DFT results

AuCu2Al3 (P4/mmm, no. 123) by OFR2 => average volume per atom 14 Å^3/atom
CoRu2Sb (Fm-3m, no. 225) by r2SCAN+rVV10 => average volume per atom 14 Å^3/atom
MoCo (Pmma, no. 51) by DFT-HSE06 => average volume per atom 12 Å^3/atom
HgO (P3_221, no. 154), +1% uniaxial strain along [11-20] by PET-OMAD-S+D3(BJ) (machine-learned potential) => average volume per atom 15 Å^3/atom [experiment: unstrained HgO (Imm2): volume = 16.13 Å³/atom (diffraction)]
Al6NP4As (P3m1, no. 156), at 2 GPa by DFT-r2SCAN => average volume per atom 19 Å^3/atom
Ga6AlAsSb6 (Imm2, no. 44) by DFT-PBEsol => average volume per atom 28 Å^3/atom
AuAg (I4_1/amd, no. 141), started as Fddd by DFT-HSE06 => average volume per atom 18 Å^3/atom
PdS (P6_3/mmc, no. 194) by DFT-r2SCAN => average volume per atom 16 Å^3/atom [experiment: PdS (P42/m): volume = 17.08 Å³/atom (diffraction)]
Ni3AgInBi (P-6m2) by DFT-PBEsol => average volume per atom 16 Å^3/atom
Ta3VMoC5 (Cm, no. 8) by DFT-HSE06 => average volume per atom 10 Å^3/atom
Mg4Zn3O7 (R-3m, no. 166), at 4 GPa by rigid-ion Morse (force field) => average volume per atom 9 Å^3/atom
K2SnAs2 (Ibam, no. 72) by DFT-HSE06 => average volume per atom 34 Å^3/atom
Al7Sb5As2 (R3m, no. 160), +1% biaxial strain in the (0001) plane by DFT-r2SCAN => average volume per atom 28 Å^3/atom
LiBa2AgP2 (P-6m2, no. 187) by AM05 => average volume per atom 25 Å^3/atom
BaAl2ZrO6 (R32, no. 155) by DFT-PBEsol => average volume per atom 11 Å^3/atom
Y2Ga2Sn2N (I4/mmm, no. 139) by PET-MAD-S 1.6 (machine-learned potential) => average volume per atom 21 Å^3/atom